Computed values

Task: estimate the GGA-PBE result for tetragonal CuNi4Co3 (P4mm, no. 99).
Answer: lattice parameter a 2.490 Å, unit-cell edge length c 14.22 Å, density ρ 8.954 g/cm³, mean nearest-neighbour distance 2.471 Å, shortest bond length from Co to its first coordination sphere 2.438 Å and maximum distance from Co to its first-shell neighbors 2.571 Å

Experiment gives unstrained TiO2 (anatase, I41/amd) a band gap of 3.2 eV.
Task: estimate the GGA-PBE result for trigonal TiO2 (P3_221, no. 154) (biaxially strained by +1.6% in the (0001) plane).
Answer: computed energy band gap 3.28 eV

Task: estimate the GGA-PBEsol result for monoclinic Li3Fe3Se4 (Cm, no. 8).
Answer: mean atomic volume 17.5 A^3/atom

Q: What does rev-vdW-DF2 give for tetragonal NbTi (I4_1/amd, no. 141)?
A: The computed energy band gap is 0.00 eV.

Q: What does GGA-PBEsol give for CuAu-ordered Al0.5Ga0.5N (P-4m2, no. 115) (biaxially strained by +1% in the (001) plane) (remark: without LO-TO splitting)?
A: The highest optical phonon frequency at Γ is 673 cm⁻¹.

Q: What does EAM (force field) give for trigonal Mo2W (P-3m1, no. 164) (biaxially strained by -0.5% in the (0001) plane) (remark: without LO-TO splitting)?
A: The highest optical phonon frequency at Γ is 258 cm⁻¹.

Task: estimate the GGA-PBEsol result for CaMgAsI (Pmm2) (+1.5% biaxial strain in the (001) plane, other dimensions held).
Answer: computed minimum vertical band gap 1.272 eV

Task: estimate the r²SCAN result for trigonal Sn3Cu5Ni4 (P3m1, no. 156).
Answer: average DOS within approximately ±0.4 eV of the Fermi level 0.414 states/eV per atom